{"compound": "RuTlF6", "space_group": "R-3", "system": "Co substituting for Ru, 1 in 4", "method": "hybrid DFT (HSE06)", "remark": "doubtful", "theoretical max. energy gap near EF [eV]": 0.808}
{"compound": "Pb2SSe", "space_group": "Pmmm, no. 47", "system": "S_i^{0}, 24-atom cell", "method": "DFT (r2SCAN)", "theoretical max. energy gap near EF [eV]": 0.548, "theoretical energy gap between occupied and unoccupied states [eV]": 0.548, "lab value": "undoped PbS0.5Se0.5 (alloy, Fm-3m): band gap = 0.33 eV (300 K)"}
{"compound": "Pb3CdSn3Te7", "space_group": "P1", "system": "neutral Pb vacancy (site 2 of 3), 28-atom cell", "method": "hybrid DFT (HSE06)", "theoretical max. energy gap near EF [eV]": 0.598, "theoretical energy gap between occupied and unoccupied states [eV]": 0.000}
{"compound": "Au3SnP7", "space_group": "P2_1/m, no. 11", "system": "Al_Sn, 1 in 4", "method": "hybrid DFT (HSE06)", "theoretical max. energy gap near EF [eV]": 0.425, "theoretical energy gap between occupied and unoccupied states [eV]": 0.000}
{"compound": "CaF2", "space_group": "Fm-3m", "system": "Cr substituting for Ca, 1 in 8", "method": "hybrid DFT (HSE06)", "theoretical max. energy gap near EF [eV]": 4.365, "theoretical energy gap between occupied and unoccupied states [eV]": 4.365, "M_tot per cell [μB]": 4, "maximum atom-resolved spin moment [μB]": 3.459, "lab value": "undoped CaF2 (Fm-3m): band gap = 12.0 eV (298 K)"}
{"compound": "NiRe2O8 (nickel perrhenate)", "space_group": "P-3m1, no. 164", "system": "v_O^{0} (1-fold site), 33-atom cell", "method": "hybrid DFT (HSE06)", "theoretical max. energy gap near EF [eV]": 3.314, "theoretical energy gap between occupied and unoccupied states [eV]": 3.314, "M_tot per cell [μB]": 6, "maximum atom-resolved spin moment [μB]": 1.759}
{"compound": "Zn3S2Se", "space_group": "P3m1, no. 156", "system": "Bi_Se, 1 in 4", "method": "hybrid DFT (HSE06)", "remark": "doubtful", "theoretical max. energy gap near EF [eV]": 0.892, "M_tot per cell [μB]": 0.000, "maximum atom-resolved spin moment [μB]": 0.000}
{"compound": "InGa6AlP8", "space_group": "P1, no. 1", "system": "Al_Ga^{0} (site 5 of 6), 32-atom cell", "method": "hybrid DFT (HSE06)", "theoretical max. energy gap near EF [eV]": 1.315, "theoretical energy gap between occupied and unoccupied states [eV]": 1.315}